{"formula": "lead disulfide (PbS2)", "sg": "P4/nmm, tetragonal", "case": "constrained to the NpS2 lattice", "xc": "r2SCAN meta-GGA", "density of electronic states g(E) within roughly 0.2 eV on either side of the Fermi level [states/eV per atom]": 0.724}
{"formula": "Al3Cd4CuBa2", "sg": "P-4m2, tetragonal", "xc": "HSE06 hybrid DFT", "density of electronic states g(E) within roughly 0.2 eV on either side of the Fermi level [states/eV per atom]": 0.379}
{"formula": "Nb2V2TaSi10", "sg": "I4/mmm, tetragonal", "xc": "DFT (PBEsol)", "volume per atom [Å³ per atom]": 14}
{"formula": "Bi2Cr2Ra", "sg": "I4/mmm, tetragonal", "case": "(110) in-plane biaxial strain of -1%", "xc": "DFT (PBEsol)", "net spin moment [Bohr magnetons per atom]": 0.0}
{"formula": "Cu3RuF7", "sg": "Cm", "xc": "DFT (PBEsol)", "D_calc [g/cc]": 5.035, "average nearest-neighbor distance ⟨dNN⟩ [Å]": 1.984, "lattice parameter a [Å]": 9.361, "cell length b [Å]": 6.370, "cell length c [Å]": 6.590, "β (conventional cell) [degrees]": 134.5}
{"formula": "cesium sodium scandium chloride (Cs2NaScCl6)", "sg": "P4/mmm, tetragonal", "case": "P4/mmm ordered phase, 33% dissimilar pairs", "xc": "optB86b-vdW", "theoretical band gap [eV]": 1.6}
{"formula": "C2N2S2Se", "sg": "Pnma, orthorhombic", "case": "(001) in-plane biaxial strain of +1.2%", "xc": "r²SCAN+D3(BJ)-ATM", "volume per atom [Å³ per atom]": 20, "experiment": "unstrained C2N2S2Se (Pnma): volume 20.37 Å³/atom (diffraction)"}
{"formula": "TiNi2Pt", "sg": "P4/mmm", "case": "+1.5% biaxial strain in the (001) plane", "xc": "DFT (PBEsol)", "volume per atom [Å³ per atom]": 13}
{"formula": "Al2Cu6CoAg3", "sg": "Cm, monoclinic", "xc": "HSE06 hybrid DFT", "density of electronic states g(E) within roughly 0.4 eV on either side of the Fermi level [states/eV per atom]": 0.248, "spin polarisation in the vicinity of the Fermi level [%]": -2.86, "largest single-site spin moment (m_max) [Bohr magnetons]": 2.048}
{"formula": "NbCs2O3F", "sg": "I4mm, tetragonal", "case": "constrained to the Rb2NbO3F lattice", "xc": "DFT-LDA", "theoretical band gap [eV]": 1.6}
{"formula": "thallous sulfide (Tl2S)", "sg": "P-3m1, trigonal", "case": "constrained to the Tl2Se lattice", "xc": "r2SCAN meta-GGA", "bulk modulus [GPa]": 12}
{"formula": "Pd3CoPtNi7", "sg": "Pmm2", "xc": "DFT (PBEsol)", "volume per atom [Å³ per atom]": 12}
{"formula": "HgInCsSe2", "sg": "Cmme, orthorhombic", "xc": "r²SCAN+SOC", "volume per atom [Å³ per atom]": 36}
{"formula": "PdRb2H6", "sg": "Fm-3m, cubic", "xc": "WC", "volume per atom [Å³ per atom]": 17}
{"formula": "Hg3Cd5S7Te", "sg": "Cm, monoclinic", "xc": "PET-OMat-S (machine-learned potential)", "volume per atom [Å³ per atom]": 28}
{"formula": "Cu3FeF7", "sg": "Cmmm, orthorhombic", "xc": "AM05", "remark": "doubtful: the cells may be in different spin or electronic states, so their differences needn't come from the stated change", "net spin moment [Bohr magnetons per atom]": 0.5}
{"formula": "PbHgAg2S2Te2", "sg": "Aem2, orthorhombic", "xc": "r2SCAN meta-GGA", "remark": "doubtful", "n(589 nm)": 2.651}
{"formula": "Pt2Co3Fe3", "sg": "Fmmm, orthorhombic", "case": "(010) in-plane biaxial strain of -1.5%", "xc": "DFT (PBEsol)", "density of electronic states g(E) within roughly 0.2 eV on either side of the Fermi level [states/eV per atom]": 1.017, "spin polarisation in the vicinity of the Fermi level [%]": -41.19, "largest single-site spin moment (m_max) [Bohr magnetons]": 2.702, "strain energy Es [meV/atom]": 5.140, "mean biaxial stress (tension positive) [GPa]": -4.591}
{"formula": "Hf3VSc3N8", "sg": "R-3m, rhombohedral", "xc": "DFT (PBEsol)", "density of electronic states g(E) within roughly 0.4 eV on either side of the Fermi level [states/eV per atom]": 0.328}
{"formula": "TaRbI6", "sg": "C2/m, monoclinic", "xc": "PBE0", "theoretical lowest direct band-gap energy E_dir [eV]": 2.497}
{"formula": "CdZnTe2", "sg": "Pna21", "case": "-3.6% uniaxial strain along [001]", "xc": "vdW-DF3-opt2", "theoretical lowest direct band-gap energy E_dir [eV]": 0.823}
{"formula": "H8Zn3P2O12", "sg": "P21/c, monoclinic", "xc": "DFT (PBEsol)", "remark": "without LO-TO splitting", "highest optical phonon frequency at Γ [cm-1]": 3026}
{"formula": "anatase titania", "case": "(001) plane strained biaxially by +2%, remaining dimensions unchanged", "xc": "DFT (PBEsol)", "static dielectric constant κ": 105, "experiment": "unstrained TiO2 (anatase, I41/amd): static permittivity 31"}
{"formula": "Ni8CuRhAl10", "sg": "I4/mmm", "case": "+3% biaxial strain in the (001) plane", "xc": "BEEF-vdW", "theoretical band gap [eV]": 0.0}